According to WC, rubidium sodium arsenide (Rb2NaAs) (P6_3/mmc) (remark: doubtful: it includes the strain energy of another functional's geometry) has a formation energy per atom of -0.33 eV atom⁻¹. According to MS0, a (110)-oriented surface of Y-Ag compound Y3Ag8 (C2/m) (film 7.6 angstroms in thickness) (remark: doubtful: it includes the strain energy of another functional's geometry) has a surface energy γ of 0.91 J/m2. At the BEEF-vdW level, Ge replacing Ga (site 1 of 3) in Sr-Pt-Au-Ga compound Sr2Pt3AuGa4 (C222) (1 of 12 replaced) shows a substitution energy E_sub of 0.24 eV. At the hybrid DFT (HSE06) level, niobium nickel silicide (NbNi2Si2) (I4/mmm) shows a near-Fermi-level density of states (DOS, window half-width ≈ 0.4 eV) of 0.336 states/eV per atom. At the PET-MAD-S 1.6 (machine-learned potential) level, Ba2Pd6SiAs (R-3m) shows a Hill-averaged shear modulus G_H of 24.95 GPa, a Young's modulus E in the Hill approximation of 68.94 GPa, a c11 of 143.9 GPa, a c12 of 76.48 GPa, a c13 of 75.50 GPa and a c33 of 130.5 GPa. According to DFT-PBEsol, Al substituting for Ge (site 2 of 2) in MnFe2Ge3 (Cmmm) (1 in 18) has a near-Fermi-level density of states (DOS, window half-width ≈ 0.4 eV) of 0.626 states/eV per atom, a degree of spin polarisation around E_F of -42.63 %, a total magnetization of the cell of 27.84 μ_B and a maximum spin magnetic moment on a single atom of 1.872 μ_B. At the DFT (r2SCAN) level, Si replacing P in KInP2S7 (C2) (1 of 6 replaced) shows a substitution energy E_sub of -0.08 eV. According to DFT (r2SCAN), a (11-20)-oriented surface of CrMo2CN2 (P-6m2) (film 5.6 angstroms in thickness) has a near-Fermi-level density of states (DOS, window half-width ≈ 0.2 eV) of 0.532 states/eV per atom. According to AM05, Pt replacing Au (site 2 of 3) in gold silicide (Au6Si) (P4/mmm) (1 of 24 replaced) (remark: doubtful: it includes the strain energy of another functional's geometry) has a substitution energy E_sub of 0.32 eV. At the hybrid DFT (HSE06) level, a (100)-oriented surface of In5P3As2 (C2) (film 18.8 angstroms in thickness) shows a calculated bandgap of 1.34 eV. Experimentally, In5P3As2 (alloy, F-43m) has a band gap of 0.93 eV (film, 4 K, photoluminescence). At the DFT (LDA) level, the (10-11) surface of SnBr2 (P63/m) (8.1 Å film) shows a calculated bandgap of 2.84 eV. In the lab, bulk SnBr2 (Pnma) shows a band gap of 3.4 eV. At the DFT (LDA) level, the (11-20) surface of Li2Ba2PSb (P-6m2) (4.7 Å film) shows an E_vac − E_VBM of 2.95 eV. At the HSE06+D3 level, strontium tin iodide (Sr2SnI6) (C2/m) shows a calculated minimum direct energy gap of 3.252 eV and a hole effective mass m_h* harmonically averaged over directions of 1.151 m_0. At the HSE06+D3(BJ) level, a neutral Se-on-S antisite (next to 3 Sn) in TaSn2S2Se4 (P3m1) (36-atom cell, chemical potentials of the pure elements) (remark: doubtful: it includes the strain energy of another functional's geometry) shows a formation energy of 0.22 eV. According to DFT (r2SCAN), a (001)-oriented surface of Ba-Au-Ga compound BaAuGa (P2_13) (film 10.4 angstroms in thickness) has a near-Fermi-level density of states (DOS, window half-width ≈ 0.2 eV) of 0.569 states/eV per atom. At the HSE03 level, a (100)-oriented surface of Y4SiGeS2 (I-4m2) (film 14.1 angstroms in thickness) shows a near-Fermi-level density of states (DOS, window half-width ≈ 0.2 eV) of 0.158 states/eV per atom.